Calculated properties

| crystal | symmetry | functional | V/N [A^3/atom] | measured |
|---|---|---|---|---|
| Ni₂SnTi | Fm3̄m, #225 | r2SCAN | 13.9 | volume = 14.11 Å³/atom (diffraction) |
| hexagonal perovskite Cl₃NiRb | - | r2SCAN | 24.9 | volume = 24.74 Å³/atom (diffraction) |
| CdLi₂Pb | F4̄3m, #216 | r2SCAN | 20.7 | volume = 19.97 Å³/atom (diffraction) |
| Al₆Fe₆Sc | Immm, #71 | r2SCAN | 13.7 | - |
| RhSnSr | P4/nmm, #129 | r2SCAN | 25.9 | - |
| BiLa₃ | Pm3̄m, #221 | PBE | 32.8 | - |
| avogadrite (BF₄K) | - | r2SCAN+rVV10 | 12.9 | volume = 11.61 Å³/atom (diffraction) |
| scheelite-type ErF₄Li | - | r2SCAN | 11.6 | - |
| O₆RbTaW | Ima2, #46 | r2SCAN | 15.6 | - |
| Br₂STi₂ | C2/m, #12 | r2SCAN | 22.1 | - |
| AuLaS₂ | P2₁/c, #14 | r2SCAN | 23.2 | - |
| Al₂Li₅Os₂Tm | R3̄m, #166 | PBE | 17.0 | - |
| Fe₃RhY₂ | R3̄m, #166 | r2SCAN | 17.2 | - |
| Nb3PdH3 | P4/mmm | PBE | 10.8 | - |
| AlNaNi₂O₆ | Cmcm, #63 | r2SCAN+rVV10 | 10.9 | - |
| BaNiS₂ | Cmcm, #63 | r2SCAN+rVV10 | 23.5 | BaNiS2 (P4/nmm): volume = 21.82 Å³/atom (diffraction) |
| double perovskite Ba₂InO₆U | - | r2SCAN+U | 15.8 | - |
| Th3HfO8 | Cmmm | r2SCAN | 13.7 | - |
| Cs2LiCoCl6 | Pnnm | r2SCAN+rVV10 | 25.5 | - |
| BeN₂Si | Cm, #8 | HSE06 | 8.3 | BeN2Si (Pna21): volume = 8.36 Å³/atom (diffraction) |
| TiMo2C2 | Cmc21 | PBEsol | 11.3 | - |
| PdRb₂Te₂ | Immm, #71 | PBE | 36.6 | - |
| S₂Sb₂Se | P2₁, #4 | r2SCAN+rVV10 | 27.4 | - |
| Ca₅Mn₃O₂₄Tc₈ | R3, #146 | r2SCAN | 11.4 | - |